First-principles data

According to PW91, zinc-blende cadmium sulphide(110) (space group F-43m) (t_film = 8.2 Å) has a computed direct gap Eg,dir of 1.767 eV. Experimentally, bulk CdS (sphalerite, F-43m) has a band gap of 2.4 eV.
At the HSE06 level, a (11-20) film of ScInN2 (about 7 Å thick, with Y for the outermost Sc) shows a computed direct gap Eg,dir of 2.205 eV.
At the r²SCAN+D4 level, trigonal InGaAsP(11-20) (space group P3m1) (t_film = 4.1 Å) shows a computed direct gap Eg,dir of 2.179 eV.
According to PBE0@PBE, rhombohedral potassium nitrate(11-20) (space group R3m) (t_film = 8.3 Å) has a computed direct gap Eg,dir of 6.077 eV.
At the HSE06@PBE level, rutile-type silica(100) (t_film = 12.7 Å) shows a computed direct gap Eg,dir of 6.524 eV. In the lab, bulk SiO2 (P42/mnm) shows an optical gap of 8.75 eV (single crystal, 290 K, optical absorption threshold).
According to HSE06@PBE, the (010) surface of HfGeO4 (space group Cmmm) (13.4 Å film) has a computed direct gap Eg,dir of 3.034 eV.
At the r²SCAN+rVV10 level, trigonal SnPt2S6 (space group P-31m) shows a computed direct gap Eg,dir of 1.556 eV.
According to r2SCAN, rhombohedral PbCdTe2(10-10) (space group R-3m) (t_film = 5.2 Å) has a computed direct gap Eg,dir of 0.915 eV.
According to r2SCAN, trigonal CaCd2P2(11-20) (space group P-3m1) (t_film = 6.5 Å) has a computed direct gap Eg,dir of 0.787 eV. When bulk CaCd2P2 (P-3m1) is measured, the band gap is 1.58 eV (powder, photoluminescence).
At the LDA level, a sheet of Cd3Br4Cl2 (space group P-1) (1 layer) shows a computed direct gap Eg,dir of 3.472 eV.
According to LDA, rhombohedral InGa2Al2As5(11-20) (space group R3m) (t_film = 6.1 Å) has a computed direct gap Eg,dir of 0.410 eV.
According to r2SCAN, an isolated sheet of Janus SnSSe (5-layer slab) has a computed direct gap Eg,dir of 0.942 eV.